Within r²SCAN, BaMo2As2 (P4/mbm) is found to have a mean atomic volume of 21.9 Å³/atom. When PdGe (Pnma) is measured, the volume is 15.75 Å³/atom (diffraction). Within r2SCAN+rVV10, MnP-type palladium monogermanide is found to have a mean atomic volume of 15.9 Å³/atom.